Simulation summary

When bulk CSi (cubic, F-43m) is measured, the smallest direct gap is 6.0 eV (300 K). At the PBE level, the (110) facet of 3C-CSi (F4̄3m, no. 216) (15.4 Å film with H-terminated surfaces) shows a computed smallest direct gap of 1.697 eV.
According to r2SCAN, the (100) facet of Ca₃H₂I₄ (I4/mmm, no. 139) (t_film = 4.5 Å) has a computed smallest direct gap of 3.233 eV.
As measured, MoSe2 (P63/mmc) has a smallest direct gap of 1.47 eV (single crystal, optical absorption). At the LDA+SOC level, 3R-MoSe2 (R3m) shows a computed smallest direct gap of 1.406 eV.
In the lab, bulk C (diamond, Fd-3m) shows a smallest direct gap of 7.3 eV (298 K). According to HSE03, the (111) facet of diamond (C) (4.1 Å film with H-terminated surfaces) has a computed smallest direct gap of 3.677 eV.
According to HSE06@PBE, the (112̄0) facet of ordered AlP₀.₅As₀.₅ (R3m, no. 160) (t_film = 15.8 Å) has a computed smallest direct gap of 2.224 eV.
At the PBEsol level, AlBN2 (Pmc21) shows a computed smallest direct gap of 4.585 eV.
According to PBE, the (100) facet of ordered Si₀.₅Ge₀.₅ (Pmna, no. 53) (6.0 Å film with H-terminated surfaces) has a computed smallest direct gap of 1.433 eV.
According to PBE+D3(BJ), a two-dimensional crystal of Hf₂S₆Ti (C2/m, no. 12) (1-layer-thick film) has a computed smallest direct gap of 0.568 eV.
According to PBE+D3(BJ), the (010) surface of CdSb (Pbca) (4.1 Å film) has a computed smallest direct gap of 1.380 eV.
At the HSE06 level, In2SeS (P-3m1) shows a computed smallest direct gap of 1.350 eV.
In experiments on bulk Bi2GeTe4 (R-3m), the band gap is 0.2 eV. At the LDA level, a two-dimensional crystal of Bi₂GeTe₄ (R3m, no. 160) (1-layer-thick film) shows a computed smallest direct gap of 0.644 eV.
Measurements on bulk Sb2Se3 (orthorhombic, Pnma) find a smallest direct gap of 1.17 eV (298 K). At the HSE03 level, a two-dimensional crystal of Sb₂Se₃ (Pnma, no. 62) (3L) shows a computed smallest direct gap of 1.201 eV.
According to HSE06@PBE, the (100) facet of GaIn₂P₃ (I4̄m2, no. 119) (t_film = 10.1 Å) has a computed smallest direct gap of 1.896 eV.
As measured, bulk NOTa (P21/c) has a smallest direct gap of 2.67 eV (powder, optical). According to r2SCAN, the (001) facet of baddeleyite-type NOTa (t_film = 7.7 Å) has a computed smallest direct gap of 2.199 eV.
In experiments on MgZn3O4 (alloy, P63mc), the band gap is 3.83 eV (film, optical absorption). According to HSE06@PBE, the (010) surface of MgZn3O4 (Cm) (6.5 Å film) has a computed smallest direct gap of 3.582 eV.
In the lab, NaCl (Fm-3m) shows a band gap of 8.8 eV (cubic). At the revPBE level, rock-salt NaCl (Fm-3m) shows a computed smallest direct gap of 5.489 eV.
Experimentally, bulk F6K2Si (Fm-3m) has an optical gap of 9.6 eV (powder, 7.3 K, exciton peak in synchrotron VUV luminescence excitation spectrum). According to HSE06@PBE, the (110) facet of cubic F₆K₂Si (t_film = 8.6 Å) has a computed smallest direct gap of 8.884 eV.
In experiments on Bi2OS2 (P4/nmm), the optical gap is 0.99 eV (from a Tauc plot that assumes a direct transition, at an unstated temperature, by diffuse reflectance, on a powder). According to rev-vdW-DF2, Bi₂OS₂ (P4/nmm, no. 129) has a computed smallest direct gap of 0.907 eV.
According to HSE06, a two-dimensional crystal of I₂Te₂Th (C2/m, no. 12) (1-layer-thick film) has a computed smallest direct gap of 2.255 eV.
According to LDA, a two-dimensional crystal of ordered Sn₀.₅Ge₀.₅Se (Pmc2₁, no. 26) (3L) has a computed smallest direct gap of 0.619 eV.
According to PBE, the (010) facet of LiSbSe₂ (Cm, no. 8) (t_film = 8.4 Å) has a computed smallest direct gap of 0.207 eV.
At the HSE06@PBE level, the (111) facet of Cs₂I₆Sn double perovskite (t_film = 20.9 Å) shows a computed smallest direct gap of 1.113 eV.
At the HSE06@PBE level, F₄PbSr (R3̄m, no. 166) shows a computed smallest direct gap of 6.277 eV.
Experimentally, bulk In0.5Ga0.5Sb (alloy, F-43m) has a band gap of 0.43 eV. According to LDA, the (112̄0) facet of CuPt-ordered In₀.₅Ga₀.₅Sb (R3m, no. 160) (t_film = 6.7 Å) (remark: doubtful: the gap is so narrow that the bands may be crossed or inverted) has a computed smallest direct gap of 0.397 eV.